Computed values

PBE0 predicts that SnZrO3 (Pm-3m) has a calculated band-gap energy of 3.4 eV.

WC gives Be1 Cd2 Hg1 Te4 (Pmm2, #25) a calculated band-gap energy of 0.6 eV.

r2SCAN meta-GGA predicts that Au2 Sr1 (P6/mmm, #191) (-1.5% biaxial strain in the (0001) plane) has an electronic density of states near the Fermi level (within about 0.2 eV) of 0.316 states/eV per atom, a mean carrier speed at the Fermi energy of 8.262 10⁵ m/s, a total energy per atom referenced to zero strain of 6.039 meV atom⁻¹ and a mean in-plane stress σ∥ (positive = tensile) of -2.385 GPa.

PBE+D3(BJ) predicts that MgZnO2 (P3m1) (at 16 GPa) has a V/N of 10 Å³ per atom.

SevenNet-0 (machine-learned potential) predicts that La1 O6 Pb2 Ta1 (Amm2, #38) has a softest optical mode frequency at q = 0 (negative if unstable) of 35.06 cm^-1.

DFT (PBEsol) gives ferroelectric orthorhombic HfO2 a softest optical mode frequency at q = 0 (negative if unstable) of 123.7 cm^-1 and an average high-frequency dielectric constant of 5.074. As measured, HfO2 (phase not stated) has an electronic permittivity of 4 (refractive index squared).

DFT (PBE) predicts that CuMnSb (I-4m2) (-3% uniaxial strain along [100]) has an electronic density of states near the Fermi level (within about 0.4 eV) of 0.327 states/eV per atom and a largest atomic spin magnetic moment of 4.299 Bohr magnetons. Measurements on unstrained CuMnSb (cubic half-Heusler, F-43m) find an ordered moment of 3.9 μB (for Mn).

r2SCAN0 gives TiO2-II (-0.5% uniaxial strain along [001]) a calculated band-gap energy of 5.3 eV. In the lab, TiO2 (Pbcn) shows an optical gap of 3.18 eV (nanostructure, roughly, taken as an indirect gap, at an unstated temperature, by EELS and diffuse reflectance, on a nanocrystalline powder).

DFT (PBEsol) gives Ge4 S1 Se3 (P4/mmm, #123) a V/N of 21 Å³ per atom.

DFT-LDA predicts that Cd5 Te6 Zn1 (P3m1, #156) (+1.5% biaxial strain in the (11-20) plane) has a strain perpendicular to the (11-20) plane of -1.441 %.

DFT (PBEsol) predicts that Ag1 Cr1 S2 (R3m, #160) (-0.75% uniaxial strain along [1-100]) has a net spin moment of 0.8 μB/atom.

CHGNet 0.3.0 (machine-learned potential) gives Ga1 In1 P2 (P3m1, #156) (-1% uniaxial strain along [0001]) a V/N of 23 Å³ per atom.

DFT (PBE) predicts that Sb1 Ta2 (P6_3/mmc, #194) has a density ρ of 13.89 g/cm^3, an avg. NN distance rNN of 2.813 angstrom, a cell parameter a of 4.849 angstrom, a lattice constant c of 5.680 angstrom and a Sb-site bond length averaged over the 11 nearest neighbours of 2.992 angstrom.

MACE-MPA-0 (machine-learned potential) predicts that S8 Ti1 Zr3 (I-42m, #121) has a V/N of 21 Å³ per atom.

DFT (PBEsol) predicts that C2 Ni6 Sc1 Te2 (Pm, #6) has a V/N of 14 Å³ per atom.

DFT (PBEsol) predicts that Hf3 Ti1 W8 (R3m, #160) (+0.8% uniaxial strain along [0001]) has an electronic density of states near the Fermi level (within about 0.4 eV) of 0.478 states/eV per atom, a total energy per atom referenced to zero strain of 0.974 meV atom⁻¹ and a uniaxial stress σ (positive in tension) of 2.279 GPa.

SevenNet-l3i5 (machine-learned potential) gives Nb3V3As2 (R32) a softest optical mode frequency at q = 0 (negative if unstable) of 126.5 cm^-1.

MACE-MPA-0 (machine-learned potential) gives As1 Ga1 In1 P1 (R3m, #160) (+1.5% biaxial strain in the (0001) plane) a V/N of 26 Å³ per atom.

DFT (PBE) predicts that As1 Ca2 Li2 Sb1 (Pmm2, #25) has a softest optical mode frequency at q = 0 (negative if unstable) of 24.99 cm^-1.

r2SCAN meta-GGA gives Al1 Zr1 (P4/mmm, #123) (+0.8% uniaxial strain along [001]) a strain averaged over the two transverse directions of -0.263 %.

PET-OMat-S (machine-learned potential) gives omega-Ti (remark: without LO-TO splitting) a highest optical phonon frequency at Γ of 211 cm^-1.

PBE+D3(BJ) gives 1T-TiSe2 (P-3m1) (at 1.5 GPa) a V/N of 20 Å³ per atom. In experiments on TiSe2 (P-3m1) at ambient pressure, the volume is 21.80 Å³/atom (diffraction).

DFT (PBEsol) predicts that Hf1 Mo1 P2 (Imm2, #44) has a V/N of 16 Å³ per atom.

DFT-LDA gives W (Im-3m) an electronic density of states near the Fermi level (within about 0.2 eV) of 0.475 states/eV per atom and a mean carrier speed at the Fermi energy of 7.898 10⁵ m/s.